At the DFT (r2SCAN) level, YFe2Al2 (I4/mmm, #139) shows a ρ of 4.91 g/cc, an atomization energy per atom of 4.25 eV atom⁻¹ and a N(EF) of 0.57 per eV per atom. At the hybrid DFT (HSE06) level, Cs4Pb4Cl3F9 (P4mm, #99) shows a theoretical direct gap Eg^dir of 4.36 eV. At the DFT (r2SCAN) level, Ni3Zn5 (P4/mmm, #123) shows a 300 K resistivity of 8-nm-wide square nanowires calculated with the r²SCAN functional of 13.8 μΩ-cm. At the optB86b-vdW level, Zn2GeSe4 (I-42m, #121) shows a ρ of 5.06 g/cc and an energy relative to the most stable decomposition products of -2 meV atom⁻¹. According to r2SCAN+rVV10, Sr3Tl2I2 (I4/mmm, #139) has a theoretical electronic band gap of 0.00 eV. At the DFT (r2SCAN) level, LiAuF4 (C2/c) shows a static k value of 4.7. At the DFT (r2SCAN) level, Os2AgAu2Al3 (P4mm) shows a formation energy per atom of -0.34 eV atom⁻¹. At the an independent-particle absorption spectrum (r2SCAN+rVV10, shifted to HSE06's gap) level, Sr2HgAs2 (Cmc21, #36) shows an absorption onset (α = 1 μm⁻¹) of 0.91 eV, an ε∞ (IPA) of 10.75, a variation of the optical absorption onset with polarisation of 0.20 eV, an optical birefringence at 1310 nm of 0.411, a n at 1310 nm of 3.55 and a theoretical absorption onset relative to the band gap of 0.21 eV. According to PBEsol against the same mixture, PdBe12 (I4/mmm, #139) (compare: mixture) has a formation energy with respect to competing phases (PBEsol) of 89 meV atom⁻¹. At the r2SCAN+rVV10 level, RbCdSbTe3 (Cmc21, #36) (remark: without LO-TO splitting) shows a highest optical phonon frequency at Γ of 168 cm^-1. At the DFT (r2SCAN) level, WMo4As2Se8 (Imm2, #44) shows a ρ of 6.24 g/cc, an energy relative to the most stable decomposition products of 58 meV atom⁻¹ and an atomization energy per atom of 4.33 eV atom⁻¹. At the DFT (r2SCAN) level, La3ONSe2 (C2/m, #12) shows an average electron effective mass of 1.04 mₑ. According to r2SCAN+rVV10, BaPtBi (P213, #198) has a spectral width of the hyperbolic region of 0.00 eV, a chroma C* of 4, a L* of 68, a CIE a* of 4, a yellowness (b*) of 0.00 and a solar-weighted absorptance of a planar surface of 55 %. At the DFT (r2SCAN) level, NbO (Pm-3m, #221) shows an intrinsic resistivity at 300 K of 18.5 μΩ-cm. In experiments on it, the resistivity is 21 μΩ cm (295 K). According to DFT (r2SCAN), MgNiZnSi (P63mc) has a formation energy per atom of -0.29 eV atom⁻¹. According to r2SCAN+rVV10, AgAsS2 (C2/c, #15) (remark: without LO-TO splitting) has a highest optical phonon frequency at Γ of 362 cm^-1.